First-principles data

Crystal & Space group & Case & Method & Result & measured \\
\hline
ordered Al0.5Ga0.5P & P-4m2 & - & DFT-r2SCAN & volume per atom 20.6 Å^3/atom & - \\
Fe2CoNi2 & I4/mmm & - & EAM (force field) & volume per atom 11.2 Å^3/atom & - \\
V2NbN3 & P-62m & - & DFT-PBEsol & computed band-gap energy 0.00 eV & - \\
AgTlTe & Pnma & - & DFT-PBE & formation energy from the elements -0.21 eV atom⁻¹ & formation enthalpy = -64 kJ/mol (at 298 K, by electromotive force measurements) \\
Rb3CuO2 & P21/c & neutral H interstitial, 24 atoms/cell & DFT-r2SCAN & largest host-atom relaxation distance 0.413 Å & - \\
purple plague (AuAl2) & Fm-3m & (110) surface, 10.7 Å film & DFT-r2SCAN & workfunction 4.69 eV & - \\
fcc Ni & - & (110)-oriented surface, 7.3 Å thick layer & DFT-PBEsol & net spin moment 0.66 μ_B/atom & - \\
TiMoSe2Te2 & P3m1 & Bi at the Te position (next to 3 Ti), 1 of 8 replaced & rev-vdW-DF2 & cell length a 3.459 Å; lattice parameter c 13.61 Å; mean distance between the dopant and its 3 nearest neighbours 3.082 Å; change in average atomic volume -0.350 % & - \\